{"formula": "WSe2", "case": "sheet", "xc": "GGA-PBEsol", "remark": "without LO-TO splitting", "maximum zone-center phonon frequency (no LO-TO splitting) [1/cm]": 266}
{"formula": "TiWSn4", "sg": "Fdd2", "xc": "GGA-PBEsol", "heat of formation [eV atom⁻¹]": -0.1}
{"formula": "BaSrDyTaO6", "sg": "F-43m, no. 216", "xc": "SevenNet-0 (machine-learned potential)", "remark": "without LO-TO splitting", "maximum zone-center phonon frequency (no LO-TO splitting) [1/cm]": 822}
{"formula": "B1 lithium fluoride", "case": "-0.5% isotropic strain within the (001) plane", "xc": "GGA-PBE", "average volume per atom [Å³ per atom]": 8, "experiment": "unstrained LiF (Fm-3m): volume 8.17 Å³/atom (diffraction)"}
{"formula": "NaBiNH", "sg": "R3m", "xc": "vdW-DF", "me* [m_0]": 0.62}
{"formula": "In", "sg": "I4/mmm", "xc": "GGA-PBE", "density ρ [g cm⁻³]": 7.011, "average nearest-neighbor distance ⟨dNN⟩ [Å]": 3.295, "unit-cell parameter a [Å]": 3.967, "c-axis lattice parameter [Å]": 3.456, "experiment": "density 7.31 g/cm³ (face-centred tetragonal, 293 K), a = 3.25, c = 4.95 Å (tetragonal)"}
{"formula": "intermetallic TbIn2Ga", "sg": "Fm-3m, no. 225", "case": "lattice fixed to that of TbAg2Ga", "xc": "GGA-PBE", "net magnetization [μB/atom]": 2.1}
{"formula": "Ba3HfNb2O9", "sg": "P4/mmm", "xc": "SevenNet-l3i5 (machine-learned potential)", "average volume per atom [Å³ per atom]": 15}
{"formula": "scandium hafnium nitride (ScHf4N5)", "sg": "I4/m, no. 87", "case": "ε_[110] = -1%, uniaxial", "xc": "GGA-PBEsol", "average volume per atom [Å³ per atom]": 11}
{"formula": "4H-ZnS", "sg": "P63mc", "xc": "HSE06@PBE", "calculated VBM–CBM gap [eV]": 3.4, "experiment": "band gap 3.85 eV (4H)"}
{"formula": "Y2Al3BN6", "sg": "Cm, no. 8", "xc": "GGA-PBE", "remark": "doubtful", "orientationally averaged effective hole mass (harmonic average) [m_0]": 3.642}
{"formula": "tin silicide (SnSi7)", "sg": "Pmm2, no. 25", "xc": "GGA-PBE", "average volume per atom [Å³ per atom]": 22}
{"formula": "gahnite (zinc aluminate)", "case": "ε_[001] = -2.4%, uniaxial", "xc": "HSE", "calculated VBM–CBM gap [eV]": 5.7}
{"formula": "molybdenum niobium selenide (MoNbSe4)", "sg": "P-6m2, no. 187", "case": "+1.6% isotropic strain within the (0001) plane", "xc": "PBE+D3(BJ)", "lattice strain perpendicular to the (0001) planes [%]": -0.672}
{"formula": "bismuth selenide (Bi3Se4)", "sg": "R-3m, no. 166", "case": "ε_[1-100] = +1.6%, uniaxial", "xc": "LDA", "average volume per atom [Å³ per atom]": 27, "experiment": "unstrained Bi3Se4 (R-3m): volume 29.67 Å³/atom (diffraction)"}
{"formula": "magnesium cadmium zinc oxide (MgCdZn2O4)", "sg": "Pm, no. 6", "xc": "MACE-MPA-0 (machine-learned potential)", "remark": "without LO-TO splitting", "maximum zone-center phonon frequency (no LO-TO splitting) [1/cm]": 547}
{"formula": "AlB2-type hafnium diboride", "case": "ε_[0001] = -1.6%, uniaxial", "xc": "optB88-vdW", "average volume per atom [Å³ per atom]": 10, "experiment": "unstrained HfB2 (P6/mmm): volume 9.90 Å³/atom (diffraction)"}
{"formula": "Zn4S3Te", "sg": "P3m1, no. 156", "xc": "PBEsol+D3", "average volume per atom [Å³ per atom]": 21}
{"formula": "B1 sodium hydride", "xc": "MACE-MPA-0 (machine-learned potential)", "remark": "without LO-TO splitting", "maximum zone-center phonon frequency (no LO-TO splitting) [1/cm]": 495, "experiment": "highest zone-centre phonon 500.3 cm⁻¹ (powder, zone-centre TO phonon)"}
{"formula": "hafnium vanadium titanium oxide (HfVTi2O8)", "sg": "Cmm2, no. 35", "case": "-1% isotropic strain within the (100) plane", "xc": "PET-OMat-S (machine-learned potential)", "average volume per atom [Å³ per atom]": 11}
{"formula": "alpha-Zr", "sg": "P63/mmc", "xc": "PET-MAD-S 1.6 (machine-learned potential)", "remark": "without LO-TO splitting", "maximum zone-center phonon frequency (no LO-TO splitting) [1/cm]": 155}
{"formula": "CdZnTe2", "sg": "P3m1", "xc": "GGA-PBEsol", "heat of formation [eV atom⁻¹]": -0.4}
{"formula": "manganese copper phosphide (MnCuP)", "sg": "Pnma, no. 62", "xc": "LDA", "density ρ [g cm⁻³]": 7.562, "average nearest-neighbor distance ⟨dNN⟩ [Å]": 2.203, "lattice parameter b [Å]": 3.353, "c-axis lattice parameter [Å]": 6.852, "mean Cu-site bond distance (CN = 12) [Å]": 2.508}
{"formula": "molybdenum ditelluride", "case": "2D sheet, under an in-plane biaxial strain of +2.4%", "xc": "HSE", "VBM depth below vacuum [eV]": 5.3}